Within DFT-PBEsol, InB4N4P in R3m, rhombohedral is found to have a density of states within about 0.4 eV of the Fermi level of 0.148 states/eV per atom, a shear modulus (Hill average) of 111.3 GPa, a Young's modulus (Hill average) of 286.3 GPa, an elastic constant C11 of 331.8 GPa, an elastic constant C12 of 133.3 GPa and an elastic constant C13 of 166.9 GPa.

Within vdW-DF3-opt1, a gallium dopant on a zinc site (site 1 of 2) in SnZn6Ag6 in C2/m, monoclinic (1 in 12) (remark: doubtful: it includes the strain energy of another functional's geometry) is found to have a substitution energy of 0.21 eV.

ordered Mn8Si0.5Ge0.5 in C2/m, monoclinic was studied in DFT (r2SCAN), where its volume equals 10.7 Å³/atom.

Within vdW-DF2, ordered Ta0.8Nb0.2Mo(110) surface in P4/mmm, tetragonal (6.8 Å film) is found to have a work function of 4.37 eV.

Within DFT (r2SCAN), a neutral zirconium vacancy in ordered Zr0.5Ti0.5O2 in I41md, tetragonal (36-atom cell, from the pure elements) is found to have a defect formation energy of 17.59 eV.

A neutral silicon vacancy in Ni3PdGeSi3 in R3, rhombohedral (32-atom cell) was studied in DFT (r2SCAN) (remark: doubtful: the average over energy may be far from the value at the Fermi level itself, and can even change the other way), where its density of states within about 0.4 eV of the Fermi level equals 0.363 states/eV per atom.

Within r²SCAN+D3(BJ), a 2D sheet of ordered In0.75Ga0.25Se0.75S0.25 in Pm, monoclinic (2 layers) is found to have a hole mass (harmonic mean over directions) of 5.203 m_e.

Within DFT-PBEsol, a neutral tungsten vacancy (site 2 of 3) in ordered W0.75Mo0.25Se0.25Te1.75 in P3m1, trigonal (36-atom cell) (remark: doubtful) is found to have a net spin moment of the cell of 0.301 μB and a largest spin moment on one atom of 0.122 μB.

Cd substituting for Mg (next to 9 Mg and 3 Zr) in Mg3Zr2 in R-3m (3.7% Cd) was studied in DFT (r2SCAN), where its lattice constant a equals 3.225 Å, its lattice constant c equals 38.76 Å, its mean distance from the doped site to its 12 nearest neighbours equals 3.198 Å and its change in volume per atom equals -0.296 %.

Within HISS, a (100) slab of zinc diphosphide (ZnP2) in Pna21, orthorhombic (18.4 Å film) is found to have a calculated band gap of 2.44 eV. When bulk ZnP2 (P43212) is measured, the band gap is 2.1 eV (single crystal, indirect gap).

Within MACE-MPA-0 (machine-learned potential), NiNbSi2(100) surface in P4/nmm, tetragonal (8.9 Å film) is found to have a surface energy of 2.26 J/m2.

Within HISS, BaRu2Ge2 in Fddd is found to have a density of states within about 0.4 eV of the Fermi level of 0.171 states/eV per atom.

Within SCAN+rVV10, FeMnB2 in I41md, tetragonal is found to have a density of states within about 0.4 eV of the Fermi level of 0.376 states/eV per atom, a spin polarisation near the Fermi level of -27.01 % and a largest spin moment on one atom of 2.384 μB.

ZnYAsO in R-3m, rhombohedral was studied in HISS, where its calculated band gap equals 1.72 eV. As measured, ZnYAsO (P4/nmm) has a band gap of 1.9 eV (optical).

Zr substituting for La in LaIrAl3 in I4mm (1 in 5) was studied in hybrid DFT (HSE06), where its density of states within about 0.4 eV of the Fermi level equals 0.448 states/eV per atom.

Within rVV10, a sheet of Zr3TaSe8 in C2/m (1 layer) is found to have a density of states within about 0.2 eV of the Fermi level of 0.335 states/eV per atom.

Within DFT (r2SCAN), a neutral fluorine vacancy in Na2CsH2F in Immm, orthorhombic (30-atom cell) is found to have a net spin moment of the cell of 1 μB and a largest spin moment on one atom of 0.023 μB.

N substituting for O (site 2 of 2) in CaSn2O3 in Pnma (8.33% N) was studied in DD-r²SCANH (remark: doubtful), where its calculated widest gap near the Fermi level equals 1.344 eV.

A chlorine dopant on an oxygen site in barium iron niobate (Ba2FeNbO6) in Fm-3m, cubic (1 in 24) was studied in vdW-DF2 (remark: not the ground state), where its net spin moment of the cell equals 19 μB and its largest spin moment on one atom equals 3.855 μB.

Within v2-sregTM, a lead dopant on an aluminum site in Al2Ir3Mn in P4/mmm, tetragonal (1 in 8) is found to have a density of states within about 0.4 eV of the Fermi level of 0.361 states/eV per atom, a spin polarisation near the Fermi level of 1.83 %, a net spin moment of the cell of 0.118 μB and a largest spin moment on one atom of 3.771 μB.

A neutral selenium vacancy (site 3 of 7) in Pt3TiSSe7 in Cm, monoclinic (24-atom cell) was studied in r²SCAN+D3(BJ), where its mean outward shift of the defect site's first shell of neighbours equals 0.034 Å and its largest shift of a host atom equals 0.077 Å.

Zn3Cu2Au4(010) surface in C2/m, monoclinic (3.8 Å film) was studied in HISS, where its work function equals 4.49 eV.

Zn2SbPI2 in Pm, monoclinic was studied in HSE06+D3(BJ), where its calculated band gap equals 0.75 eV.

PdPtSi4(11-20) surface in R-3m, rhombohedral (6.1 Å film) was studied in MS-B86bl, where its work function equals 4.92 eV.